First-principles data

Within GGA-PBEsol, TlAsF$_{6}$ (R$\bar{3}$) (+1.5% equibiaxial strain in (11$\bar{2}$0)) (remark: without LO-TO splitting) is found to have a highest phonon wavenumber at q = 0 (without LO–TO splitting) of 645 1/cm.

Sc$_{2}$SbSe (P4/mmm) was studied in DFT-LDA (remark: without LO-TO splitting), where its highest phonon wavenumber at q = 0 (without LO–TO splitting) equals 276 1/cm.

MgPb$_{2}$Sn$_{2}$S$_{5}$ (Imm2) (cell parameters taken from MgPb$_{2}$Sn$_{2}$Se$_{5}$) was studied in r²SCAN (remark: doubtful: the cells may differ in a second way, such as a distortion that only some of them made, so their differences needn't come from the stated change; without LO-TO splitting), where its highest phonon wavenumber at q = 0 (without LO–TO splitting) equals 254 1/cm.

Within HSE, CaCoF6 (R-3m) (on the lattice of BaCoF6) (remark: without LO-TO splitting) is found to have a highest phonon wavenumber at q = 0 (without LO–TO splitting) of 554 1/cm.

ordered SnS$_{0.4}$Te$_{0.6}$ (Cm) (+1% equibiaxial strain in (001)) was studied in GGA-PBEsol (remark: without LO-TO splitting), where its highest phonon wavenumber at q = 0 (without LO–TO splitting) equals 206 1/cm.

Within vdW-DF2, RuAl$_{2}$ (I4/mmm) (remark: without LO-TO splitting) is found to have a highest phonon wavenumber at q = 0 (without LO–TO splitting) of 413 1/cm.

Within r²SCAN, ordered Ga$_{0.75}$Al$_{0.25}$As$_{0.5}$Sb$_{0.5}$ (Pmm2) (+0.8% equibiaxial strain in (100)) (remark: without LO-TO splitting) is found to have a highest phonon wavenumber at q = 0 (without LO–TO splitting) of 352 1/cm.

Within PET-OMat-S (machine-learned potential), HgZnPb2As4 (I-4) (remark: without LO-TO splitting) is found to have a highest phonon wavenumber at q = 0 (without LO–TO splitting) of 203 1/cm.

TiN (P$\bar{6}$2m) was studied in GGA-PBEsol (remark: without LO-TO splitting), where its highest phonon wavenumber at q = 0 (without LO–TO splitting) equals 709 1/cm.

Within r²SCAN, A-type Y2O3 (P-3m1) (remark: without LO-TO splitting) is found to have a highest phonon wavenumber at q = 0 (without LO–TO splitting) of 503 1/cm. When Y2O3 (Ia-3) is measured, the highest zone-centre phonon is 592 cm⁻¹ (powder, Raman).

Within PET-MAD-S 1.6+D3(BJ) (machine-learned potential), ZrSn$_{3}$S$_{7}$Se (P3m1) (+2.25% [11$\bar{2}$0]/[1$\bar{1}$00] shear strain) (remark: without LO-TO splitting) is found to have a highest phonon wavenumber at q = 0 (without LO–TO splitting) of 363 1/cm.

Within HSE, RbLi2SbBr6 (R-3) (-1.6% biaxial strain in the (0001) plane) (remark: without LO-TO splitting) is found to have a highest phonon wavenumber at q = 0 (without LO–TO splitting) of 266 1/cm.

Within rVV10, ordered Sn$_{0.25}$Ge$_{0.75}$O (P1) (+1.5% equibiaxial strain in (001)) (remark: without LO-TO splitting) is found to have a highest phonon wavenumber at q = 0 (without LO–TO splitting) of 530 1/cm.

Ta$_{3}$Nb$_{3}$As$_{3}$Sb$_{2}$P (C2) (-0.75% equibiaxial strain in (001)) was studied in r²SCAN (remark: without LO-TO splitting), where its highest phonon wavenumber at q = 0 (without LO–TO splitting) equals 347 1/cm.

Cs$_{2}$AgRhH$_{6}$ (P$\bar{3}$m1) was studied in GGA-PBEsol (remark: without LO-TO splitting), where its highest phonon wavenumber at q = 0 (without LO–TO splitting) equals 1821 1/cm.

Within r²SCAN, ScNb$_{2}$B$_{6}$ (P6/mmm) (remark: without LO-TO splitting) is found to have a highest phonon wavenumber at q = 0 (without LO–TO splitting) of 826 1/cm.

Within PET-MAD-S 1.6 (machine-learned potential), CsPN2 (Fd-3m) (remark: without LO-TO splitting) is found to have a highest phonon wavenumber at q = 0 (without LO–TO splitting) of 1173 1/cm.

Y3Au2In (P4/mmm) (+2% biaxial strain in the (100) plane) was studied in r²SCAN (remark: without LO-TO splitting), where its highest phonon wavenumber at q = 0 (without LO–TO splitting) equals 159 1/cm.

HfSi$_{4}$C$_{5}$ (P3m1) was studied in GFN1-xTB (tight binding) (remark: without LO-TO splitting), where its highest phonon wavenumber at q = 0 (without LO–TO splitting) equals 855 1/cm.

Within Stillinger-Weber (force field), coloradoite (HgTe) (-4.5% equibiaxial strain in (001)) (remark: without LO-TO splitting) is found to have a highest phonon wavenumber at q = 0 (without LO–TO splitting) of 176 1/cm. Experiment gives HgTe (zinc blende, F-43m) a highest zone-centre phonon of 116 cm⁻¹ (film, 1.5 K, resonant Raman scattering).

Within r²SCAN, ordered AlSb$_{0.25}$P$_{0.75}$ (P2$_{1}$) (cell parameters taken from Al$_{4}$SbAs$_{3}$) (remark: without LO-TO splitting) is found to have a highest phonon wavenumber at q = 0 (without LO–TO splitting) of 406 1/cm.

Within GGA-PBEsol, CoPtH$_{6}$ (R$\bar{3}$) (remark: without LO-TO splitting) is found to have a highest phonon wavenumber at q = 0 (without LO–TO splitting) of 1922 1/cm.

Within PET-OMAD-S (machine-learned potential), Y$_{3}$Zn$_{2}$CdIn$_{6}$ (C2/m) ([010] axis strained uniaxially by +2%) (remark: without LO-TO splitting) is found to have a highest phonon wavenumber at q = 0 (without LO–TO splitting) of 184 1/cm.

In2Al2NP3 (Amm2) (-3% biaxial strain in the (001) plane) was studied in r²SCAN (remark: without LO-TO splitting), where its highest phonon wavenumber at q = 0 (without LO–TO splitting) equals 600 1/cm.